DFT results

GaSb was studied in PET-OMat-S (machine-learned potential), where its energy of formation equals -0.14 eV/atom. Experimentally, it has a formation enthalpy of -41.9 kJ/mol.
Within PBE+D3(BJ), SnMoS4 in P2_1/m is found to have a volume of 19.9 Å³/atom.
Within B3LYP, CdVO3 in Cmmm is found to have a largest spin moment on one atom of 0.812 μB.
Al2PAs in P3m1 (+3.6% (0001) biaxial strain) was studied in PET-MAD-S 1.6 (machine-learned potential), where its volume equals 23.0 Å³/atom.
Within MACE-MPA-0 (machine-learned potential), Ti4Al2CP in P-3m1 is found to have a volume of 15.0 Å³/atom.
WMo3N4 in P2/m (uniaxially strained by +0.5% along [010]) was studied in PET-OMat-S (machine-learned potential), where its volume equals 10.1 Å³/atom.
CoAuSn2 in P-3m1 (cell parameters taken from CoCuSn2) was studied in r2SCAN, where its density of states within about 0.2 eV of the Fermi level equals 0.447 states/eV per atom and its mean Fermi velocity equals 7.444 10⁵ m/s.
Within r2SCAN, Ag is found to have a volume of 17.3 Å³/atom. In the lab, Ag (Fm-3m) shows a volume of 17.06 Å³/atom (diffraction).
Sn2CGe in P3m1 was studied in PET-MAD-S 1.6 (machine-learned potential) (remark: without LO-TO splitting), where its top optical phonon equals 550 cm-1.
GeSb2Se4 in R3m was studied in r2SCAN+rVV10 (remark: doubtful: it includes the strain energy of another functional's geometry), where its energy of formation equals -0.23 eV/atom.
Nb2O5 in P2_1/m was studied in CHGNet 0.3.0+D3(BJ) (machine-learned potential) (remark: without LO-TO splitting), where its top optical phonon equals 916 cm-1. When Nb2O5 (H, P2/m) is measured, the highest zone-centre phonon is 995 cm⁻¹ (298 K).
Within CHGNet 0.3.0 (machine-learned potential), La3Tl in Pm-3m (-2.4% biaxial strain in the (001) plane) is found to have a volume of 32.8 Å³/atom. As measured, unstrained La3Tl (Pm-3m) has a volume of 32.39 Å³/atom (diffraction).